With r²SCAN+rVV10, we obtain for TlLuMg3S5 (Pmm2) a calculated band gap Eg of 2.1 eV.
Calculations on Au2BaSi2 (I4/mmm, #139) with DFT (r2SCAN) yield an E_form of -0.5 eV atom⁻¹.
With hybrid DFT (HSE06), we obtain for Rb2S2Te (Imm2, #44) a calculated band gap Eg of 1.7 eV.
With DFT (r2SCAN), we obtain for RuSiZr (Pnma, #62) a volume per atom of 16 Å3/atom. When RuSiZr (P-62m) is measured, the volume is 15.78 Å³/atom (diffraction).
Calculations on Ba4CdP4Zn (I222, #23) with DD-RSH-CAM with spin-orbit coupling yield a calculated band gap Eg of 1.4 eV.
With DFT (r2SCAN), we obtain for CuO3V (Im-3, #204) a calculated band gap Eg of 0.0 eV.
With DFT (r2SCAN), we obtain for C2GeSi (I-42d, #122) an E_form of 0.0 eV atom⁻¹.
Calculations on LaPtAl2Si (I4mm) with DFT (PBE) yield an E_form of -1.0 eV atom⁻¹.
With DFT (r2SCAN), we obtain for Fe3B2 (Cmmm) a volume per atom of 9 Å3/atom.
Calculations on F4FeNa (C2, #5) with r²SCAN+rVV10 yield a magnetic moment per atom of 0.3 μ_B/atom.
Calculations on Pa3RuPt2P3 (P-6m2) with DFT (PBEsol) yield a magnetic moment per atom of 0.0 μ_B/atom.
With DFT (r2SCAN), we obtain for F6GaRb2Sc (Fm-3m, #225) an E_form of -3.2 eV atom⁻¹.
Calculations on CoCs2Se2 (Ibam, #72) with r²SCAN+rVV10 yield a volume per atom of 34 Å3/atom.
With r²SCAN+U, we obtain for F4FeMg (Cmmm, #65) a volume per atom of 12 Å3/atom.
Calculations on AgNaO6Os2 (C2/c, #15) with DFT (r2SCAN) yield an E_form of -1.1 eV atom⁻¹.
With r²SCAN+rVV10, we obtain for Mn4Rh3Te4 (I-42m, #121) a volume per atom of 20 Å3/atom.
With DFT (PBE), we obtain for Nb5Sb4 (I4/m, #87) a theoretical density of 8.15 g/cm^3, an energy relative to competing phases of -27 meV/atom, a cohesive energy of 5.39 eV atom⁻¹ and a DOS at EF of 0.49 per eV per atom. When it is measured, the density is 8.17 g/cm³.
Calculations on Rb2Ag2SiTe4 (Ibam) with r²SCAN+rVV10 yield a lowest zone-centre optical mode frequency of 20 cm⁻¹ and a max. Gamma-point phonon frequency (incl. LO/TO splitting) of 369 cm⁻¹.
With DFT (r2SCAN), we obtain for Co3Mn2NiSi2 (R3m, #160) a volume per atom of 11 Å3/atom.
Calculations on F6PaTl (Cmme, #67) with DFT (r2SCAN) yield a magnetic moment per atom of 0.0 μ_B/atom.
Calculations on BiO6ThY (P1, #1) with DFT (r2SCAN) yield a K0 of 158 GPa.
With r²SCAN+rVV10, we obtain for (C6H2O2Cl2)(Cl2) (P-1) a calculated band gap Eg of 1.4 eV.
Calculations on B2TaW (Pnma, #62) with DFT (PBE) yield an E_form of -0.6 eV atom⁻¹.
Calculations on ClF6NbRb2 (Fmm2, #42) with HSE06+D3 yield a calculated band gap Eg of 5.0 eV.